Simulation summary

[r²SCAN] strontium bismuth oxide Sr3BiO6 (R-3), ε_[0001] = -1%, uniaxial: mean atomic volume = 16.4 A^3/atom
[r²SCAN] intermetallic CuPd4In (Cmmm): mean atomic volume = 15.1 A^3/atom
[PBEsol+D3(BJ)] ordered Rb0.5NaLi1.5P (R-3m): mean atomic volume = 21.1 A^3/atom
[GGA-PBEsol] wurtzite CdO (P63mc), -2% uniaxial strain along [11-20]: lowest zone-center optical phonon frequency (negative if imaginary) = 50.70 cm-1
[HSE] Ag8CuBi3 (P3m1): ΔE_f = 0.18 eV atom⁻¹
[GGA-PBEsol] strontium molybdenum selenide Sr3MoSe6 (C2/m): mean atomic volume = 28.4 A^3/atom
[GGA-PBEsol] LuNi2 Laves phase (Fd-3m): ΔE_f = -0.50 eV atom⁻¹
[CHGNet 0.3.0+D3(BJ) (machine-learned potential)] ordered In0.8Ga0.2Sb (I-4), +2.25% [001]/[100] shear strain: elastic strain energy = -1.144 meV per atom, τ_shear = -0.017 GPa
[r²SCAN] lead rhenium fluoride PbReF6 (R-3): largest local spin magnetic moment μ_spin = 2.422 μB
[HSE] HgCu5 (Amm2): electronic density of states near the Fermi level (within about 0.2 eV) = 0.232 states/eV per atom
[GGA-PBEsol] Ga2AlB2Sb5 (R3m): mean atomic volume = 24.3 A^3/atom
[HSE] Cs2RhBr5 (P4/mmm), on the lattice of Cs2RhCl5 (remark: doubtful): calculated E_g^dir = 0.959 eV
[r²SCAN] vanadium selenide VSe (P6_3/mmc), +1% (0001) biaxial strain (remark: not the ground state; doubtful: the average over energy may be far from the value at the Fermi level itself, and can even change the other way): electronic density of states near the Fermi level (within about 0.2 eV) = 0.092 states/eV per atom
[GGA-PBEsol] intermetallic Fe3Mn2PdNi6 (Pmm2) (remark: doubtful): calculated energy band gap = 0.00 eV
[GGA-PBEsol] Cd2HgZnTe4 (Cm), +3% shear strain between [001] and [010] (remark: doubtful: the gap is so narrow that the bands may be inverted): electron effective mass m* = 0.03 m0
[r²SCAN] lead tin titanium oxide Pb2SnTi3O9 (P4/mmm), under an applied pressure of 2 GPa: hole effective mass (harmonic mean over directions) = 0.469 m0
[r²SCAN] ordered Zr0.5Hf0.5O2 (R-3m): ΔE_f = -3.80 eV atom⁻¹
[HSE] intermetallic Co2Fe2Ni3 (Cm), cell parameters taken from Co2Pd2Ni3: magnetic moment per atom = 1.87 Bohr magnetons per atom
[r²SCAN] famatinite (Cu3S4Sb), ε_[001] = +0.5%, uniaxial: mean lateral strain ε_lat = -0.188 %
[HSE] zinc tungsten oxide ZnWO4 (Pnc2): energy relative to the P2/c ordering = 65.29 meV per atom
[LDA] GeS2 (P6_3/mmc) (remark: doubtful: it relaxed to a cell whose proportions differ from the given one's by over 8%): mean atomic volume = 17.8 A^3/atom; vs experiment: GeS2 (I-42d): volume 22.88 Å³/atom (diffraction)
[HSE06+D3(BJ)] Nb3S4Se4Ti (P3m1), under an applied pressure of 3 GPa: electronic density of states near the Fermi level (within about 0.4 eV) = 0.197 states/eV per atom, spin polarisation near the Fermi level = -46.06 %, largest local spin magnetic moment μ_spin = 0.546 μB
[DD-PBE0] CuCrO2 (P63/mmc), spins parallel: largest local spin magnetic moment μ_spin = 2.862 μB; vs experiment: CuCrO2 (R-3m): ordered moment 2.8 μB (for Cr, give or take 0.2, the largest moment of an elliptical helix, at 5 K, by neutron diffraction, on a single crystal)
[GGA-PBEsol] intermetallic PtCo3Ni (R3m), ε_[010] = +1.5%, uniaxial: magnetic moment per atom = 1.23 Bohr magnetons per atom